First-principles data

Compound, Symmetry, System, experimental value, Method, Remark, Result
Sr4RhAg3, R-3m, -, -, PET-MAD-S 1.6 (machine-learned potential), -, shear modulus (Hill average) 16.27 GPa; Young's modulus (Hill average) 42.92 GPa; elastic constant C11 58.99 GPa; elastic constant C12 29.83 GPa; elastic constant C13 27.92 GPa; elastic constant C33 66.63 GPa
triclinic PdS2Br6, P-1, -, -, rVV10, -, shear modulus (Hill average) 6.16 GPa; Young's modulus (Hill average) 16.58 GPa; Poisson's ratio (Hill average) 0.346
B5PAs3Sb, R3m, -, -, MACE-MPA-0 (machine-learned potential), -, shear modulus (Hill average) 70.16 GPa; Young's modulus (Hill average) 183.4 GPa; elastic constant C11 254.5 GPa; elastic constant C12 103.9 GPa; elastic constant C13 102.1 GPa; elastic constant C33 306.8 GPa
monoclinic VNaO2, P2/c, -, -, SevenNet-0 (machine-learned potential), -, shear modulus (Hill average) 50.10 GPa; Young's modulus (Hill average) 128.9 GPa; highest zone-centre vibration of the computed cell 569.8 cm⁻¹; Poisson's ratio (Hill average) 0.286; longitudinal speed of sound in a polycrystal 6.496 km/s; transverse speed of sound in a polycrystal 3.556 km/s
orthorhombic Ni3Mn2Rh3Fe8, Amm2, -, -, MACE-MPA-0 (machine-learned potential), -, shear modulus (Hill average) 71.46 GPa; Young's modulus (Hill average) 184.9 GPa; Poisson's ratio (Hill average) 0.294; longitudinal speed of sound in a polycrystal 5.263 km/s; transverse speed of sound in a polycrystal 2.844 km/s; elastic Debye temperature 410.1 K
tetragonal GaIn2Zr3, P4/mmm, -, -, PET-OMat-S (machine-learned potential), -, shear modulus (Hill average) 44.44 GPa; Young's modulus (Hill average) 115.2 GPa; elastic constant C11 149.3 GPa; elastic constant C12 56.06 GPa; elastic constant C13 72.60 GPa; elastic constant C33 144.2 GPa
BaYMn4P4, P4/mmm, -, -, HSE06, doubtful, shear modulus (Hill average) 31.64 GPa; Young's modulus (Hill average) 80.24 GPa; elastic constant C11 131.8 GPa; elastic constant C12 39.16 GPa; elastic constant C13 27.63 GPa; elastic constant C33 82.74 GPa
orthorhombic CoOBr, Pmmn, -, -, r2SCAN+rVV10, -, shear modulus (Hill average) 37.26 GPa; Young's modulus (Hill average) 92.02 GPa; Poisson's ratio (Hill average) 0.235
triclinic Ni2Pt3Fe, P1, P1 site ordering, -, SevenNet-l3i5 (machine-learned potential), -, shear modulus (Hill average) 55.23 GPa; Young's modulus (Hill average) 150.6 GPa; highest zone-centre vibration of the computed cell 254.9 cm⁻¹; energy relative to the C2/m order -33.31 meV/atom; Poisson's ratio (Hill average) 0.363; longitudinal speed of sound in a polycrystal 4.101 km/s
NiAs-type BaO, P63/mmc, -, BaO (Fm-3m): shear modulus = 35.4 GPa, r²SCAN, -, shear modulus (Hill average) 29.88 GPa; Young's modulus (Hill average) 79.17 GPa; elastic constant C11 115.3 GPa; elastic constant C12 66.45 GPa; elastic constant C13 36.16 GPa
Mg3Cu2Pb2P4, P-3m1, -, -, PET-OMat-S (machine-learned potential), -, shear modulus (Hill average) 25.41 GPa; Young's modulus (Hill average) 65.59 GPa; elastic constant C11 117.4 GPa; elastic constant C12 56.07 GPa; elastic constant C13 25.35 GPa; elastic constant C33 61.00 GPa
triclinic SnCdAg2S2Se2, P1, -, -, PET-MAD-S 1.6 (machine-learned potential), -, shear modulus (Hill average) 8.88 GPa; Young's modulus (Hill average) 23.96 GPa; highest zone-centre vibration of the computed cell 331.9 cm⁻¹; energy relative to the Fmm2 order 83.70 meV/atom; Poisson's ratio (Hill average) 0.349; longitudinal speed of sound in a polycrystal 2.703 km/s
monoclinic ordered Cs2PdTe1.5Se0.5, C2/m, "0% unlike-species pairs, Cm ordering", -, MACE-MPA-0 (machine-learned potential), -, shear modulus (Hill average) 5.61 GPa; Young's modulus (Hill average) 15.35 GPa; highest zone-centre vibration of the computed cell 185.2 cm⁻¹; energy relative to the Pm order 1.426 meV/atom; Poisson's ratio (Hill average) 0.369; longitudinal speed of sound in a polycrystal 2.271 km/s
orthorhombic Mn3Pt3Hf2, Pmmm, -, -, MACE-MPA-0 (machine-learned potential), -, shear modulus (Hill average) 78.62 GPa; Young's modulus (Hill average) 206.4 GPa; Poisson's ratio (Hill average) 0.313; longitudinal speed of sound in a polycrystal 4.425 km/s; transverse speed of sound in a polycrystal 2.310 km/s; elastic Debye temperature 308.0 K
orthorhombic AgLuSrSSe2, Cmcm, -, -, SevenNet-0 (machine-learned potential), -, shear modulus (Hill average) 20.41 GPa; Young's modulus (Hill average) 54.09 GPa; Poisson's ratio (Hill average) 0.325; longitudinal speed of sound in a polycrystal 3.516 km/s; transverse speed of sound in a polycrystal 1.789 km/s; elastic Debye temperature 206.0 K
tetragonal AgBiSe2, P-421m, -, -, r²SCAN, -, shear modulus (Hill average) 17.04 GPa; Young's modulus (Hill average) 44.98 GPa; elastic constant C11 74.67 GPa; elastic constant C12 50.87 GPa; elastic constant C13 35.36 GPa
trigonal CaRbSbI6, P312, -, -, r²SCAN, -, shear modulus (Hill average) 3.79 GPa; Young's modulus (Hill average) 10.03 GPa; elastic constant C11 20.55 GPa; elastic constant C12 11.05 GPa; elastic constant C13 7.17 GPa
cubic NiCsF3, Pm-3m, -, -, SevenNet-0 (machine-learned potential), -, shear modulus (Hill average) 32.54 GPa; Young's modulus (Hill average) 85.50 GPa; highest zone-centre vibration of the computed cell 369.6 cm⁻¹; Poisson's ratio (Hill average) 0.314; longitudinal speed of sound in a polycrystal 4.708 km/s; transverse speed of sound in a polycrystal 2.454 km/s
Ti6C5O, C2/m, -, -, SevenNet-0 (machine-learned potential), -, shear modulus (Hill average) 154.3 GPa; Young's modulus (Hill average) 385.7 GPa; Poisson's ratio (Hill average) 0.250; longitudinal speed of sound in a polycrystal 9.639 km/s; transverse speed of sound in a polycrystal 5.564 km/s; elastic Debye temperature 851.1 K
cubic SnFeRuZr, F-43m, -, -, SevenNet-0 (machine-learned potential), -, shear modulus (Hill average) 16.34 GPa; Young's modulus (Hill average) 47.35 GPa; elastic constant C11 159.3 GPa; elastic constant C12 151.3 GPa; elastic constant C44 37.47 GPa; Poisson's ratio (Hill average) 0.449
tetragonal MoTa4Si3, I4/mcm, -, -, SevenNet-l3i5 (machine-learned potential), -, shear modulus (Hill average) 73.63 GPa; Young's modulus (Hill average) 196.6 GPa; elastic constant C11 347.2 GPa; elastic constant C12 131.4 GPa; elastic constant C13 132.7 GPa; elastic constant C33 304.4 GPa
As4S2TeSeCl4, Cm, -, -, PET-OMat-S+D3(BJ) (machine-learned potential), doubtful: it relaxed to a cell whose proportions differ from the given one's by over 8%, shear modulus (Hill average) 14.25 GPa; Young's modulus (Hill average) 36.21 GPa; Poisson's ratio (Hill average) 0.270
orthorhombic MoTa5, Cmmm, -, -, EAM (force field), -, shear modulus (Hill average) 73.86 GPa; Young's modulus (Hill average) 197.6 GPa; Poisson's ratio (Hill average) 0.337; longitudinal speed of sound in a polycrystal 4.366 km/s; transverse speed of sound in a polycrystal 2.164 km/s; elastic Debye temperature 278.2 K
CO2, Pnma, -, "CO2 (Pa-3): Poisson's ratio = 0.26 (80 K); CO2 (solid, Pa-3): Young's modulus = 13.12 GPa (80 K)", rVV10, -, shear modulus (Hill average) 4.10 GPa; Young's modulus (Hill average) 10.76 GPa; Poisson's ratio (Hill average) 0.312